DFT results

HSE predicts that Ti4C (R-3m) has a density of states within about 0.2 eV of the Fermi level of 0.703 states/eV per atom. HSE predicts that the Pd_Rh⁰ defect (next to 3 In, 1 Pd, 3 Rh and 4 Y) in Y2Rh3PdIn2 (P3m1) (32-atom cell) has a density of states within about 0.4 eV of the Fermi level of 0.442 states/eV per atom. r2SCAN+rVV10 predicts that the Mo_Se⁰ defect (site 1 of 2) in Mo2SSe2Te (P-6m2) (36-atom cell) has a mean outward shift of the defect site's first shell of neighbours of -0.163 Å and a largest shift of a host atom of 0.176 Å. r²SCAN gives the Sb_P defect (4-fold site) in Na3Ca3AlP4 (P63mc) (1 in 16) a substitution energy of 0.50 eV. PET-OMat-S (machine-learned potential) predicts that the In_Au defect (site 2 of 3) in Ba2Au4Ga3Sn (C222) (1 in 12) has a substitution energy of 0.55 eV. r²SCAN predicts that the (110) face of Pb5SSe4 (I4/m) (13.6 Å film) has a surface energy of 0.31 J/m2. r²SCAN predicts that HfTi4MoSi4 (P4/m) has a volume of 15.4 Å³/atom. DFT-LDA predicts that the S_Se⁰ defect (site 3 of 4) in Ge8S3Se5 (P1) (32-atom cell, from the pure elements) has a formation energy of -0.34 eV. GGA-PBEsol gives a neutral Eu vacancy in Eu2Sn2O7 (Fd-3m) (44-atom cell) a mean outward shift of the defect site's first shell of neighbours of 0.210 Å and a largest shift of a host atom of 0.262 Å. r²SCAN predicts that a two-dimensional structure of Sn2ZnO3 (Pmn21) (2 layers) has an electron affinity of 3.15 eV. PBEsol+DMFT gives SrNi2Ge2 (I4/mmm) a largest lasting moment of a d shell in the paramagnet of 0.069 μB, a largest instantaneous moment of a d shell of 0.980 μB and a mass enhancement of the quasiparticles of 1.210. HSE predicts that the (100) surface of Pd7SnGe2 (I4/mmm) (6.0 Å film) (remark: doubtful: it includes the strain energy of another functional's geometry) has a surface energy of 1.20 J/m2. GGA-PBEsol gives the Zr_Sc defect in ScCuGa2 (P4/mmm) (1 in 8) a density of states within about 0.4 eV of the Fermi level of 0.472 states/eV per atom. r²SCAN predicts that a neutral Pt vacancy (site 1 of 3) in Sr2Pt4Ga3Sn (P-4m2) (30-atom cell) has a mean outward shift of the defect site's first shell of neighbours of -0.079 Å and a largest shift of a host atom of 0.109 Å. HISS gives CuCo2Te4 (I41/amd) a density of states within about 0.4 eV of the Fermi level of 0.232 states/eV per atom. GGA-PBEsol predicts that the Mn_Fe defect in ferric titanate (Fe2TiO5) (C2/c) (1 in 8) has a substitution energy of -1.11 eV. r2SCAN0 gives the V_Ge⁰ defect (site 1 of 2) in germanium (Ge) (P42/mnm) (48-atom cell, from the pure elements) (remark: doubtful: it includes the strain energy of another functional's geometry) a formation energy of 4.13 eV. DFT-LDA gives the V_Mg⁰ defect (6-fold site) in Mg3ZnSn2O8 (Imm2) (28-atom cell) a net spin moment of the cell of 2 μB and a largest spin moment on one atom of 0.380 μB. PET-OMat-S (machine-learned potential) gives the V_Hf⁰ defect (14-fold site) in Hf6Zr2Mn (P-62m) (27-atom cell, from the pure elements) a formation energy of 2.76 eV. HSE predicts that LaYNi2Ge4 (C2) has a density of states within about 0.4 eV of the Fermi level of 0.321 states/eV per atom. PET-OMAD-S (machine-learned potential) predicts that the V_Pd⁰ defect (site 4 of 5) in Pd14InSb (P4/mmm) (32-atom cell, from the pure elements) has a formation energy of 1.67 eV. r²SCAN gives Sc4Ru8Ga2AlIn (I4/mmm) a density of states within about 0.4 eV of the Fermi level of 0.988 states/eV per atom and an energy of mixing from Sc2Ru4GaAl and Sc2Ru4GaIn in the P4/mmm structure of -0.383 meV/atom. r²SCAN predicts that a neutral Hf vacancy in HfFe4Pd (F-43m) (24-atom cell) has a density of states within about 0.4 eV of the Fermi level of 0.675 states/eV per atom, a spin polarisation near the Fermi level of -59.73 %, a net spin moment of the cell of 41.51 μB and a largest spin moment on one atom of 2.780 μB. HSE gives TaGeSb (P4/nmm) a calculated band gap of 0.00 eV. r2SCAN+rVV10 gives a sheet of WVS4 (Cm) (2 layers) a work function of 6.04 eV. r²SCAN gives a neutral N interstitial in MnPt5P (P4/mmm) (28-atom cell) a density of states within about 0.4 eV of the Fermi level of 0.360 states/eV per atom, a spin polarisation near the Fermi level of 8.72 %, a net spin moment of the cell of 18.35 μB and a largest spin moment on one atom of 4.271 μB. GGA-PBEsol gives the (110) face of Hg2SeTe (Pmn21) (12.0 Å film) a surface energy of 0.28 J/m2. PET-OMAD-S (machine-learned potential) gives Sr8TeSe5 (C2/m) a bulk modulus of 31 GPa. HISS predicts that As substituting for C in a sheet of CoC4N2H4Cl2 (1 in 8) (remark: doubtful: the run may have ended in a false, metastable or unconverged electronic or spin state) has a calculated widest gap near the Fermi level of 1.646 eV, a calculated gap between filled and empty levels of 1.345 eV, a net spin moment of the cell of 1 μB and a largest spin moment on one atom of 0.918 μB. In the lab, MnB4 (C2/m) shows a volume of 7.33 Å³/atom (diffraction). HSE predicts that manganese tetraboride (MnB4) (Pnnm) has a volume of 7.1 Å³/atom. GGA-PBEsol predicts that the (010) face of silver(I) selenide (Ag2Se) (Pnma) (9.6 Å film) has an ionization potential of 5.29 eV. MACE-MPA-0 (machine-learned potential) gives ScPtAgZn (F-43m) a lowest optical phonon at the zone centre (negative if imaginary) of 72.56 cm⁻¹.